## monoclinic GeHg2Se4 (#5)
LDA results
a-axis lattice constant: 7.966 Å
lattice parameter b: 11.11 Å
c-axis length: 5.632 Å
mass per unit volume: 7.438 g/cm^3
average nearest-neighbour interatomic distance: 2.457 Å
lab value: GeHg2Se4 (tetragonal, low-temperature modification, I-4): density = 7.2 g/cm³ (calculated from X-ray cell)

## trigonal ordered W0.75Mo0.25S0.25Se1.75 (#156)
PBE+D3(BJ) results
a-axis lattice constant: 3.261 Å
c-axis length: 25.38 Å
mass per unit volume: 8.756 g/cm^3
average nearest-neighbour interatomic distance: 2.511 Å

## Hf6FeGa2 (P-62m)
PBEsol results
a-axis lattice constant: 7.666 Å
c-axis length: 3.272 Å
mass per unit volume: 12.63 g/cm^3
average nearest-neighbour interatomic distance: 2.709 Å

## rhombohedral chromium zinc telluride (CrZnTe2) (#166)
PBEsol results
remark: not the ground state
a-axis lattice constant: 3.940 Å
c-axis length: 19.94 Å
mass per unit volume: 6.924 g/cm^3
average nearest-neighbour interatomic distance: 2.782 Å

## Cs2Ni2Ge2O7 (P-31m)
PBE+U results
a-axis lattice constant: 5.452 Å
c-axis length: 6.999 Å

## GeSe, 2D sheet, uniaxial Δa/a0 = +1.6%, with a the shortest lattice vector
PBEsol results
a-axis lattice constant: 4.002 Å
lattice parameter b: 4.014 Å
average nearest-neighbour interatomic distance: 2.503 Å
height difference Δz between the highest and lowest atoms: 2.652 Å
shortest Ge–X distance (X in the first shell): 2.503 Å
longest center-to-vertex distance in the Ge coordination polyhedron: 2.998 Å

## monoclinic magnesium zinc oxide (MgZn2O3) (#12), (001) in-plane biaxial strain of +0.75%
PBEsol results
a-axis lattice constant: 15.74 Å
lattice parameter b: 3.034 Å
c-axis length: 5.188 Å
mass per unit volume: 5.784 g/cm^3
average nearest-neighbour interatomic distance: 2.124 Å
shortest O–X distance (X in the first shell): 2.115 Å

## hexagonal GdCuSn intermetallic (#186)
PBE results
a-axis lattice constant: 4.574 Å
c-axis length: 7.395 Å
mass per unit volume: 8.415 g/cm^3
average nearest-neighbour interatomic distance: 2.801 Å
shortest Cu–X distance (X in the first shell): 2.714 Å
longest center-to-vertex distance in the Cu coordination polyhedron: 3.072 Å
lab value: a = 4.534 Å (single crystal, single-crystal X-ray diffraction)